According to PBEsol, AlNi₁₂P₃ [P4/mmm, #123] has a C33 of 324.1 GPa, a C44 of 107.9 GPa, a ν_H of 0.319, a longitudinal acoustic velocity (polycrystalline average) of 6.533 km/s, a polycrystalline shear wave velocity of 3.366 km/s and an elastic Debye temperature θ_D of 514.1 K.
At the HSE06+D3 level, krypton (Kr) [P6₃/mmc, #194] (at 4 GPa) shows a length of lattice vector a of 3.619 Å, a lattice constant c of 5.908 Å, a volumetric mass density of 4.153 g/cm^3, a ⟨d_NN⟩ of 3.618 Å, a shortest Kr–neighbor distance in the first coordination shell of 3.618 Å and a first-shell Kr bond distance (max.) of 3.619 Å. In experiments on Kr (P63/mmc), a = 4 Å (film, 26 K). In experiments on Kr (solid, Fm-3m) at ambient pressure, the density is 3.09 g/cm³ (solid, cryogenic).
According to PBEsol, Eu₂H₃Cl [P3̄m1, #164] has a volume of 14.7 Å³/atom.
According to PBEsol, Cd₃Pb₂SeTe₄ [Immm, #71] has a formation energy of -0.32 eV atom⁻¹.
At the AK13 level, Al₄Cu₄Se₇S [Imm2, #44] shows an average electron effective mass of 0.28 m0.
At the HSE12 level, C₁₀H₂I₂O₂S₂ [P2₁/c, #14] (at 3 GPa) shows an average electron effective mass of 1.94 m0.
At the HSE06 level, Ag3GeS4 [Pmn21] shows a calculated band gap of 0.00 eV.
According to RPA@r²SCAN, Ta2CoNiSi2 [R-3m] has a formation energy of 0.01 eV atom⁻¹.